DFT results

[PBE0-D3(BJ)//ωB97X-D3(BJ)] gas-phase dissociative electron attachment e⁻ + AlMe2(OPh) → AlMe2⁻ + OPh (remark: not checked against measurements): thermochemical reaction threshold ΔE(0 K) = 3.37 eV
[r2SCAN + Landauer transport] symmetric (310)[001] tilt GB (Σ = 5) in L1_2-phase Al3Sc decorated with O interstitials, 0.95 at/nm² of solute (remark: this method missed its lab check on pure metals' clean boundaries; may not be converged): segregation-induced change in GB specific resistance = 0.050 fΩ m², AR = 1.84 fΩ m², mean electron reflectivity = 51.6 %, Landauer G/A = 0.2802 ×10¹⁵ S/m²
[B2GP-PLYP-D3(BJ)//ωB97X-D3(BJ)] gas-phase dissociation Ir(chd) → Ir + chd, chd: 1,3-cyclohexadiene (remark: not checked against measurements; includes a large, rough spin-orbit shift): energy required to break the bond at T = 0 K = 2.58 eV
[binary-encounter-Bethe (BEB) theory on Hartree-Fock orbitals with an ωB97M-V threshold] gaseous LaF2, name: lanthanum difluoride (remark: not checked against measurements; Hartree-Fock's electronic state may differ from DFT's): Maxwell-averaged electron ionisation rate coefficient ⟨σv⟩ at Te = 2 eV = 2.4e-15 m³/s, Maxwell-averaged electron ionisation rate coefficient ⟨σv⟩ at Te = 3 eV = 8.2e-15 m³/s, Maxwell-averaged electron ionisation rate coefficient ⟨σv⟩ at Te = 5 eV = 2.5e-14 m³/s, Maxwell-averaged electron ionisation rate coefficient ⟨σv⟩ at Te = 10 eV = 7.2e-14 m³/s
[PBE0-D3(BJ)/SMD//B3LYP-D4] Si–O bond cleavage in Si(OH)F2-OSiH3 (a cluster model of SiO2) by HF2⁻ in aqueous solution, 1 M etchant, 2 more waters treated explicitly, associative channel (remark: this method missed its lab check): Gibbs free energy barrier at 25 °C (largest rise from the reactants or any preceding minimum) = 40.3 kJ/mol, common logarithm of the transition-state theory (TST) rate per bond per second in 1 molar etchant at 25 °C = 5.7
[DFT-r2SCAN] hcp Pb (remark: not checked against measurements; the lattice has imaginary phonons at 295 K in one or more functionals): percentage Pb s character of the projected density of states at the Fermi level = 11 %, Pb-p fraction of the projected DOS at the Fermi energy = 87 %, Pb-d fraction of the projected DOS at the Fermi energy = 2 %
[r2SCAN+rVV10] a shorted capacitor of wurtzite ZnO (0001) between Nb-ended NbN(111) electrodes, 8 cation planes thick, rock-salt NbN strained to fit the film, single domain, at the interface that the polarization points toward (remark: not checked against measurements; an interface reacted; the film reconstructed here): interlayer spacing between the last cation layer of the film and the first electrode layer = 3.14 Å, buckling of the first electrode layer = 0.00 Å, Bader charge summed over the near half of the electrode, per interface area = 11.13 e/nm², mean Bader charge on the outermost oxygen atoms of the film = -1.33 e, furthest extent of the film's oxygen beyond its last cation layer towards the electrode = 1.99 Å
[RPBE//rev-vdW-DF2] the reaction Mo(NH2)Br2* → Mo(HBr)(NH)Br* on Mo/N-terminated β-Mo2N(001) (remark: this method puts whole depositions too far uphill; the program warned about an electronic state): reaction energy for separately adsorbed reactants and products = 1.37 eV
[DFT-HSE06] Ge dangling bond with mixed back-bonding (two Si, one Ge) near SiO2-covered relaxed Si0.75Ge0.25(001), Si0.75Ge0.25 side of interface 1, d = 0.9 Å (remark: one site in one model; this method failed its lab check on Si and SiC): trap energy ET − EV for the 0/-1 transition, with respect to the Si0.75Ge0.25 valence band = 0.48 eV
[DFT-r2SCAN] Li-Ru-Ga compound LiRuGa2 (space group Fm-3m, No. 225): a-axis length = 6.0014 Å; vs measured: a = 6.077 Å (diffraction)
[ωB97M-V//r2SCAN+rVV10] GaN(0001), with three Cl for every four top Ga atoms, etch step *GaCl2 + *N + HF(g) + H2O(g) → *GaCl2-F + *N-H + H2O(g) (HF splitting its H-F bond over GaCl2 and N, with H2O as the proton's relay), cell area 1.05 nm² (remark: not checked against measurements; a higher saddle may lie on the way; other bonds change too; the polar slab has an unscreened field; the saddle covers only a later part of the step): intrinsic barrier from the adsorbed state = 2.46 eV, transition-state energy relative to the separated reactants = 0.89 eV
[LAK on r2SCAN geometries] InGaZnO4 (amorphous), H atom (neighbours Zn at 1.68 Å (which has 4 O), Zn at 1.79 Å (4 O), In at 2.16 Å (5 O); nearest O at 2.40 and 2.45 Å) at interstitial H (charge -1; as H on metal; nearest metals Zn at 1.7 Å, Zn at 1.8 Å, In at 2.2 Å, Zn at 2.5 Å and In at 3.2 Å) (remark: such values missed their lab check, which had only other elements; a learned potential made the glass; usually not the lowest form at this charge): nuclear quadrupole coupling constant C_Q of ²H = 0.030 MHz, electric-field-gradient (EFG) asymmetry η = 0.89